Calculated properties

1. MgBe₂Se₃ (Cc): hybrid DFT (HSE06) calculated band gap 3.56 eV
2. 6H-BaRuO₃ (P6₃/mmc): DFT (r2SCAN) calculated band gap 0.00 eV
3. PuBr2Cl2 (Cmmm): r²SCAN+D4 calculated band gap 0.98 eV
4. Be₂Ge₂As₃P (C2): DD-RSH-CAM with spin-orbit coupling calculated band gap 1.25 eV
5. As₂TeSe₂ (C2/m): rev-vdW-DF2 calculated band gap 0.38 eV; vs lab value: As2TeSe2 (amorphous): optical gap = 1.0 eV (298 K, glass; edge at 15% transmission, 0.178 cm thick (absorption about 8 cm-1), optical transmission)
6. Ce₂Cu₂Hg (Cmmm): hybrid DFT (HSE06) calculated band gap 0.00 eV
7. C₆F₈ (P2₁/c): GW (G0W0@r²SCAN) calculated band gap 6.64 eV
8. ErCrTeO6 (P-31c): hybrid DFT (HSE06) (remark: 4f levels left out) calculated band gap 4.58 eV
9. Cu₂CdBr₄ (I-42m): hybrid DFT (HSE06) calculated band gap 2.35 eV
10. Sr2CdTeO6 (P21/c): DFT (r2SCAN) calculated band gap 2.57 eV; vs lab value: band gap = 3.8 eV (powder, diffuse reflectance)
11. Sr6Y2Ga4O15 (P2/c): G0W0 with spin-orbit coupling calculated band gap 6.07 eV